r²SCAN+rVV10 predicts that LiAuSe (Cmme) has a mean atomic volume of 21.2 Å3/atom.

r2SCAN gives inverse spinel CuGa2O4 (Imma) a density of 6.20 g/cm3, an energy relative to competing phases of 32 meV/atom and an atomization energy per atom of 4.67 eV/atom. When CuGa2O4 (spinel, Fd-3m) is measured, the density is 6.17 g/cm³ (X-ray density).

r²SCAN+U+rVV10 gives CrAsO4 (Cmmm) a maximum local moment m_max of 2.35 μ_B, a magnetic polarization J of 0.00 T and a ferromagnetic stabilization energy relative to the lowest competing magnetic order of -45 meV per magnetic atom.

r²SCAN+U predicts that Mn2GeRuO6 (R-3) (remark: the magnetic order is undecided) has a maximum local moment m_max of 4.16 μ_B, a magnetic polarization J of 0.00 T, an unsigned degree of spin polarisation at EF of 0.0 % and a ferromagnetic stabilization energy relative to the lowest competing magnetic order of -1 meV per magnetic atom.

r²SCAN+U+rVV10 gives MgFe2Br6 (Pnnm) a mean atomic volume of 25.1 Å3/atom.

r²SCAN+U predicts that CoO2 (P-62c) has a mean atomic volume of 15.3 Å3/atom. Experiment gives CoO2 (Cm) a volume of 10.12 Å³/atom (diffraction).

r2SCAN gives LuOsIrB2 (Fdd2) a density of 13.47 g/cm3, an energy relative to competing phases of 13 meV/atom, an atomization energy per atom of 7.06 eV/atom and a density of states at the Fermi level of 0.23 per eV per atom.

r2SCAN predicts that monoclinic KClO3 (P21/m) has an optical dielectric constant calculated with r2SCAN of 2.24.

HSE06 predicts that Li2CO3 (Cm) has a calculated band gap of 6.92 eV. When Li2CO3 (C2/c) is measured, the optical gap is 7.5 eV (roughly, between 7.1 and 7.6 eV by the onset's assumed shape, at 295 K, by reflection electron energy loss spectroscopy).

r²SCAN+rVV10 predicts that BaSiAs2 (I-42d) has a compression modulus of 51 GPa.

PBE gives TaOsSi (Ima2) a density of 14.79 g/cm3, an energy relative to competing phases of 31 meV/atom, an atomization energy per atom of 7.55 eV/atom and a density of states at the Fermi level of 0.48 per eV per atom.

r2SCAN predicts that BaCuZnP2 (I-4m2) has a ΔHf of -0.70 eV/atom.

PBE predicts that TlBiF6 (R-3) has a net spin moment of 0.00 Bohr magnetons per atom.

r²SCAN+U predicts that BaMn2PuO6 (P4/mmm) has a ΔHf of -2.71 eV/atom.

r2SCAN predicts that LiLaTc2O6 (R32) has a maximum altermagnetic spin splitting of 0.15 eV and an energy of the lowest non-altermagnetic order relative to the lowest altermagnetic order of 76.0 meV per magnetic atom.

an independent-particle absorption spectrum (r²SCAN+U, shifted to HSE06's gap) gives Sr3MnNb2O9 (P321) (gap: HSE06, wavelength: 589, thickness: 500) a calculated optical absorption edge minus bandgap of 0.35 eV, an index of refraction at 589 nm of 2.17 and a birefringence at a wavelength of 589 nm of 0.032.

r²SCAN with spin-orbit coupling predicts that RaWO4 (I4_1/a) has a r2SCAN+SOC band gap of 5.29 eV.

r2SCAN predicts that Sr2FeRuO6 (C2/m) has a density of 5.91 g/cm3 and an energy relative to competing phases of -53 meV/atom.

r2SCAN predicts that ZrReB (Pmma) has a compression modulus of 236 GPa.

r²SCAN+rVV10 predicts that CuSiB6 (C2/m) has a density of 3.55 g/cm3, an energy relative to competing phases of 103 meV/atom and an atomization energy per atom of 5.77 eV/atom.

r²SCAN+rVV10 predicts that Rb2ReBr6 (P-3m1) has a mean atomic volume of 31.4 Å3/atom.

r2SCAN gives Pd4BiSb12 (P1) a net spin moment of 0.00 Bohr magnetons per atom.

r2SCAN gives CsSbBr6 (C2/c) a net spin moment of 0.00 Bohr magnetons per atom.

r²SCAN+U predicts that CaCoTc2O6 (Pc) has a density of 5.89 g/cm3 and an energy relative to competing phases of 51 meV/atom.